DFT results

DFT-PBEsol predicts that SnSi3C2Ge2 [Cm, #8] (ε_biax = +1% in the (010) plane) has a density of electronic states g(E) within roughly 0.2 eV on either side of the Fermi level of 0.258 states/eV per atom. DFT-PBEsol gives Mg2TiSiO6 [R3, #146] a hole eff. mass (directional harmonic avg.) of 1.610 m_e. MACE-MPA-0 (machine-learned potential) gives InLiO [P4/mmm] an arithmetic mean of the Voigt and Reuss shear moduli of 31.23 GPa, an isotropic Young's modulus in the Voigt–Reuss–Hill (VRH) scheme of 81.81 GPa, a highest Γ-point phonon frequency of the simulation cell of 362.2 cm-1, a Hill-averaged Poisson ratio of 0.310, a longitudinal sound speed in the polycrystalline material of 4.494 km s⁻¹ and a vt (polycrystal) of 2.359 km s⁻¹. PET-OMAD-S (machine-learned potential) predicts that Ti2SiGe [P2/m] (-1.5% biaxial strain in the (001) plane) has a volume of 14.5 Å3/atom. PET-OMAD-S (machine-learned potential) predicts that wurtzite ZnS [P6_3mc, #186] (+1.6% uniaxial deformation along [11-20]) (remark: without LO-TO splitting) has a top zone-centre optical mode of 336 cm-1. Measurements on unstrained ZnS (F-43m) find a highest zone-centre phonon of 278 cm⁻¹ (at 16 K, by Raman scattering). DFT-PBEsol predicts that cubic GaSb (ε_biax = +1% in the (001) plane) has a strain-induced change in total energy of 1.157 meV atom⁻¹ and a mean in-plane stress (negative in compression) of 0.748 GPa. PBE+D3(BJ) gives InGa2Bi3 [P3m1, #156] a density of electronic states g(E) within roughly 0.2 eV on either side of the Fermi level of 0.118 states/eV per atom. DFT-PBEsol predicts that ZnAl2O4 [Fd-3m, #227] (fixed ZnGa2O4 cell) has an arithmetic mean of the Voigt and Reuss shear moduli of 93.30 GPa, an isotropic Young's modulus in the Voigt–Reuss–Hill (VRH) scheme of 227.3 GPa, a C11 of 214.4 GPa, a C12 of 94.52 GPa and a C44 of 125.5 GPa. When unstrained ZnAl2O4 (Fd-3m) is measured, the Young's modulus is 282 GPa (polycrystal). When unstrained ZnAl2O4 (gahnite, Fd-3m) is measured, the shear modulus is 95.1 GPa (Voigt-Reuss-Hill average, Brillouin scattering). When unstrained ZnAl2O4 (spinel, Fd-3m) is measured, the C11 is 295 GPa (single crystal, 298 K, Brillouin scattering), the C12 is 163 GPa (single crystal, 298 K, Brillouin scattering) and the C44 is 139 GPa (single crystal, 298 K, Brillouin scattering). DFT-PBEsol gives KInSe2 [P-4m2, #115] a lowest zone-centre optic mode frequency (negative when imaginary) of 37.59 cm-1. PET-OMat-S (machine-learned potential) gives MnFe2Ni [C2/m, #12] (ε_biax = +2% in the (001) plane) a volume of 11.5 Å3/atom. MACE-MPA-0 (machine-learned potential) gives Hf3Zn [Pmm2, #25] a volume of 20.5 Å3/atom. PW91 predicts that WTi3O8 [C222, #21] (ε_biax = +1.5% in the (010) plane) (remark: doubtful: the average over energy may be far from the value at the Fermi level itself, and can even change the other way) has a density of electronic states g(E) within roughly 0.4 eV on either side of the Fermi level of 0.482 states/eV per atom and a degree of spin polarisation around EF of 38.04 %.